Simulation summary

MACE-MPA-0 (machine-learned potential) run on palladium nickel oxide (PdNiO2) [R-3m] finished: V/N = 11.4 Å³ per atom
SevenNet-l3i5 (machine-learned potential) run on strontium indium tin germanide (Sr3In2SnGe) [Imm2] finished: V/N = 33.0 Å³ per atom
r²SCAN run on Sr4SbBr5 [C2/m] finished: harmonic average of the effective mass of holes over crystal directions = 0.637 mₑ
r2SCAN+rVV10 run on BeAg2TiS4 [I-42m] finished: V/N = 20.0 Å³ per atom
GGA-PBEsol run on lead hafnium selenide (Pb2HfSe4) [I4/mmm] finished: calculated lowest direct bandgap = 0.170 eV
HISS run on Zr-Ni compound ZrNi5 [Cmmm] finished: V/N = 11.9 Å³ per atom
SevenNet-l3i5 (machine-learned potential) run on LuTlSSe [P-6m2] (remark: without LO-TO splitting) finished: highest Γ-point phonon frequency = 249 cm-1
PET-OMAD-S (machine-learned potential) run on zincblende BN, +1.2% [001] uniaxial strain (remark: without LO-TO splitting) finished: highest Γ-point phonon frequency = 1024 cm-1 [experimental value: unstrained BN (zinc blende (cubic), F-43m): highest zone-centre phonon 1056 cm⁻¹ (Raman scattering)]
LDA run on strontium oxide (SrO) [P6_3/mmc] finished: lowest zone-center optical phonon frequency (negative if imaginary) = 125.3 cm-1
PET-OMat-S (machine-learned potential) run on KHBr2 [R-3m], -3.6% [1-100] uniaxial strain finished: V/N = 37.6 Å³ per atom
GGA-PBEsol run on Sn5GeSi4C2 [Cm], ε_biax = +1% in the (001) plane finished: lowest zone-center optical phonon frequency (negative if imaginary) = 55.50 cm-1
GGA-PBEsol run on HfZr3C2N2 [Pmmm], keeping the HfTi3C2N2 lattice finished: electrical resistivity at 300 K = 7.4 uOhm cm
r²SCAN run on MgZn6Te7 [R3m] finished: E_f = -0.63 eV per atom
PET-MAD-S 1.6 (machine-learned potential) run on In2Al2PSb3 [P3m1] (remark: without LO-TO splitting) finished: highest Γ-point phonon frequency = 404 cm-1
vdW-DF-cx run on TlIn3H4O4 [P1] finished: calculated band gap = 0.22 eV
EAM (force field) run on TaPt5 [Cmmm] finished: V/N = 15.5 Å³ per atom